crystal, space group, system, functional, computed band gap Eg [eV], measured
indium aluminum oxide (InAlO₃), I4/mcm, -, HSEsol, 2.1, -
Mg-Hf-Nb compound MgHf₂Nb, Pmm2, -, r2SCAN, 0.0, -
gallium sulfide (GaS), R3̄m, -, GW (G0W0@PBE), 2.4, "GaS (3-layer polytype, R-3m): band gap 2.55 eV (film, room-temperature photoluminescence)"
BaScGeH, P6̄m2, -, PBE, 0.0, -
MgCdSSe, Pmm2, -2% biaxial strain in the (001) plane, HSE06, 2.7, -
Sn2WMoSe8, Imm2, -1.2% uniaxial strain along [001], rev-vdW-DF2, 0.0, -
yttrium scandium nitride (YSc₂N₃), C2/m, "C2/m-ordered, unlike-pair fraction 50%", PBEsol, 0.0, -
magnesium zinc oxide (MgZnO₂), P3m1, "(0001) in-plane biaxial strain of +2%, no out-of-plane cell relaxation", HSE06@PBE, 3.3, Mg0.5Zn0.5O (alloy): band gap 4.5 eV (film)
CdZnW2O8, P2, -, HSE06@PBE, 4.7, -
rubidium platinum sulfide (Rb₂PtS₂), Immm, -3.6% [100] uniaxial strain, HSE06@PBE, 2.4, -
β-Zr₂N₂S, -, -, HSE06@PBE, 1.6, "Zr2N2S (P63/mmc): optical gap 2.9 eV (film, nanostructure, 99 nm, ellipsometry)"
SnZnO2, P-6m2, -, LDA, 0.0, -
RuPdNi₂Si₂Ge₂, Pm, -, r2SCAN, 0.0, -
barium aluminum zirconium oxide (BaAl₂ZrO₆), P4/mmm, -, HSE06, 3.0, -
cubic CsSnBr₃, -, "(110) in-plane biaxial strain of +1%, no out-of-plane cell relaxation", r2SCAN, 0.8, -
SnPBr, P3m1, fixed SnAsBr cell, HSE06, 1.3, -